ordered Ga2.5Al0.5NSb2 (P3m1); TASK; theoretical energy band gap 0.0 eV
Ge4Pb5Si7 (Pm), lattice fixed to that of Sn5Ge4Si7; r2SCAN; theoretical energy band gap 0.0 eV
CCsFO3Pb (P-6m2); WC; theoretical energy band gap 3.4 eV; vs observed: band gap = 4.15 eV
LaSiTe3 (P-31m); HSE06+D3; theoretical energy band gap 1.6 eV
B2CdO4 (I4/m), -2.4% strain applied along the [001] axis; GW (G₀W₀@r²SCAN); theoretical energy band gap 4.9 eV
ordered Al0.4Ga0.6As (Imm2); evGW0@r²SCAN (remark: doubtful: differences from other cells or methods may come from unequal k-meshes, smearings or other settings); theoretical energy band gap 1.7 eV; vs observed: Al0.4Ga0.6As (alloy, F-43m): band gap = 1.92 eV (film, 296 K, band-edge photoluminescence peak energy, composition by AES)
F6ZnZr (R-3m), lattice fixed to that of CdZrF6; HSE06; theoretical energy band gap 8.1 eV
NiVO4 (C2/m), +1.5% uniaxial strain along [010]; PBEsol+DMFT; theoretical energy band gap 0.0 eV
C5FeO5 (C2/c); rev-vdW-DF2; theoretical energy band gap 3.5 eV
FeNi3Pd (Cmcm); SOGGA; theoretical energy band gap 0.0 eV
ordered Hf0.75Zr0.25O2 (Amm2); HSE06; theoretical energy band gap 6.1 eV
RuY (Pm-3m), ε = -2.25% along [111], all other strain components zero; HSE06; theoretical energy band gap 0.0 eV